Li2B4O7 (I41cd): theory against experiment

### Lattice constant c
| source | value | notes |
|---|---|---|
| rVV10 | 10.41 Å | calculated |
| vdW-DF3-opt2 | 10.35 Å | calculated |
| PBE0 | 10.73 Å | calculated |
| revPBE | 11.21 Å | calculated |
| PBEsol | 10.54 Å | calculated |
| LDA | 10.22 Å | calculated |
| r²SCAN+rVV10 | 10.25 Å | calculated |
| PBE | 10.9 Å | calculated |
| revPBE+D3 | 10.25 Å | calculated |
| r²SCAN0 | 10.41 Å | calculated |
| HSE06 | 10.75 Å | calculated |
| MS2 | 10.54 Å | calculated |
| HSEsol | 10.5 Å | calculated |
| r²SCAN | 10.47 Å | calculated |
| measured | 10.26 Å | diffraction |
| measured | 10.286 Å | - |
| measured | 10.29 Å | diomignite, synthetic |

### C66
| source | value | notes |
|---|---|---|
| r²SCAN+rVV10 | 56.9 GPa | calculated |
| LDA | 56 GPa | calculated |
| PBE | 54.3 GPa | calculated |
| r²SCAN+D4 | 57.6 GPa | calculated |
| r²SCAN | 57.9 GPa | calculated |
| r²SCANh | 59 GPa | calculated |
| revPBE+D3 | 48 GPa | calculated |
| rev-vdW-DF2 | 54.2 GPa | calculated |
| PBE0 | 58.9 GPa | calculated |
| PBEsol | 54.9 GPa | calculated |
| B3LYP | 56.9 GPa | calculated |
| HSEsol | 59.2 GPa | calculated |
| vdW-DF2 | 52.2 GPa | calculated |
| HSE06 | 58.8 GPa | calculated |
| measured | 46.7 GPa | tetragonal (4mm), single crystal |
| measured | 46.4 GPa | tetragonal |
| measured | 46 GPa | single crystal |

### Thermal expansion at 300 K
| source | value | notes |
|---|---|---|
| r²SCAN | -1.5 10⁻⁶/K | calculated |
| PBEsol, quasi-harmonic to first order | -1.4 10⁻⁶/K | calculated |
| r²SCAN, quasi-harmonic to first order | -1.4 10⁻⁶/K | calculated |
| PBEsol | -1.5 10⁻⁶/K | calculated |
| measured | 3.7 10⁻⁶/K | single crystal, along c, 293 to 308 K |
| measured | 3.74 10⁻⁶/K | along c |
| measured | 11.1 10⁻⁶/K | in the basal plane |
| measured | 11 10⁻⁶/K | single crystal, along a, 293 to 308 K |